trigonal HfTiNi3CuGa2 in P3m1, superlattice with a 1 + 1 repeat
functional: DFT-PBEsol
volume: 14 Å³ per atom

orthorhombic BaCaAg4 in Pmma, superlattice with a 2 + 2 repeat
functional: DFT-PBEsol
volume: 25 Å³ per atom

orthorhombic YSn in Cmcm
functional: PET-MAD-S 1.6 (machine-learned potential)
volume: 28 Å³ per atom

rhombohedral Ca4Zn2Al in R-3m
functional: DFT-HSE06
volume: 29 Å³ per atom

monoclinic VWIr4 in P2/m, superlattice with a 1 + 1 repeat
functional: PET-OMAD-S (machine-learned potential)
volume: 14 Å³ per atom

trigonal VCrN in P-31m, superlattice with a 2 + 2 repeat
functional: DFT (LDA)
volume: 10 Å³ per atom

2H-AgAlO2
functional: PBEsol+D3
volume: 11 Å³ per atom
experimental value: volume = 11.09 Å³/atom (diffraction)

monoclinic ScInTeSe in Pm, superlattice with a 1 + 1 repeat
functional: PET-OMat-S (machine-learned potential)
volume: 29 Å³ per atom

orthorhombic Co3Cu in Imm2
functional: MACE-MPA-0 (machine-learned potential)
volume: 11 Å³ per atom

tetragonal BaCdSb2 in P4/nmm
functional: PET-OMAD-S (machine-learned potential)
volume: 31 Å³ per atom

tetragonal Co4CuAg in P4/nmm, superlattice with a 2 + 2 repeat
functional: SevenNet-0 (machine-learned potential)
remark: doubtful: it relaxed to a cell whose proportions differ from the given one's by over 8%
volume: 12 Å³ per atom

InAlNAs in P3m1
functional: PET-MAD-S 1.6 (machine-learned potential)
volume: 19 Å³ per atom

tetragonal Y4CdPdAg2 in P4/mmm, superlattice with a 1 + 1 repeat
functional: DFT-r2SCAN
volume: 24 Å³ per atom

tetragonal Fr2PtH2 in I4/mmm
functional: DFT-r2SCAN
volume: 28 Å³ per atom

A15 Mo3Ir
functional: DFT-PBEsol
volume: 15 Å³ per atom